DFT results

When SnSSe (P-3m1) (-2.4% biaxial strain in the (0001) plane, other dimensions held) is calculated with PBE+D3(BJ) (remark: doubtful), the static dielectric constant is 17.8.

When Bi$_2$Te$_2$Se (R-3m) is calculated with DFT-LDA, the lowest optical phonon at the zone centre (negative if imaginary) is 42.94 cm⁻¹.

We ran PET-OMat-S (machine-learned potential) on SbTlSe$_2$ (R-3m) and found that its formation energy is -0.36 eV/atom.

We ran HSE06@PBE on rutile GeO2 (P42/mnm) (+1% biaxial strain in the (001) plane) and found that its calculated band gap is 3.21 eV. Experimentally, unstrained GeO2 (rutile, P42/mnm) has an optical gap of 5.35 eV (direct-allowed transition).

We ran r2SCAN+D3(BJ) on Mo$_2$WNbS$_8$ (Imm2) (-0.5% biaxial strain in the (010) plane) and found that its longest distance from S to its first shell of neighbours is 2.452 Å and its strain normal to the (010) plane is 0.152 %.

When Sn$_2$Hg$_4$S$_5$Te (P3m1) is calculated with r2SCAN+D3(BJ), the density of states within about 0.4 eV of the Fermi level is 0.235 states/eV per atom.

We ran PET-MAD-S 1.6 (machine-learned potential) on ordered PtIn$_{1.5}$Al$_{0.5}$ (Cmmm) (-3% biaxial strain in the (001) plane) and found that its volume is 20.2 Å³/atom.

When FeCrCl$_3$Br$_3$ (R3) is calculated with r2SCAN+rVV10 (remark: doubtful), the electron effective mass is 4.83 m_e.

When quaternary Heusler SnNiCoMn (F-43m) is calculated with DFT (PBEsol), the magnetic moment is 1.24 μB/atom. In experiments on SnNiCoMn (F-43m), the saturation moment per atom is 1.2 μB (5 K, magnetisation isotherm to 50 kOe).

We ran PET-MAD-S 1.6 (machine-learned potential) on SnNi$_2$Nb$_8$Si (P422) (+1.5% biaxial strain in the (110) plane) and found that its energy relative to the unstrained cell is 6.279 meV/atom and its mean in-plane stress, positive in tension is 3.914 GPa.

We ran DFT-LDA on PtRu3GeSi3 (Pm) (on the lattice of PtNi3GeSi3) and found that its density of states within about 0.2 eV of the Fermi level is 0.644 states/eV per atom.

We ran vdW-DF-cx on NbTaO$_5$ (Cmcm) and found that its formation energy is -2.71 eV/atom.

We ran DFT (PBEsol) on fluorite-type silicon dioxide (remark: without LO-TO splitting) and found that its highest zone-center phonon is 608 cm-1. When SiO2 (rutile (stishovite), P42/mnm) is measured, the highest zone-centre phonon is 967 cm⁻¹ (Raman scattering).

When pyrochlore AgTaO3 (Fd-3m) (-1.2% biaxial strain in the (110) plane) is calculated with DFT (PBE), the volume is 14.4 Å³/atom. Measurements on unstrained AgTaO3 (R3c) find a volume of 12.10 Å³/atom (diffraction).

When InLiCs$_2$Cl$_6$ (Fm-3m) is calculated with PET-OMat-S (machine-learned potential), the volume is 28.9 Å³/atom. In experiments on InLiCs2Cl6 (R-3m), the volume is 28.02 Å³/atom (diffraction).

When a nanosheet of SnZr$_3$S$_8$ is calculated with GFN1-xTB (tight binding), the mean in-plane Young's modulus of the sheet is 49.66 N/m.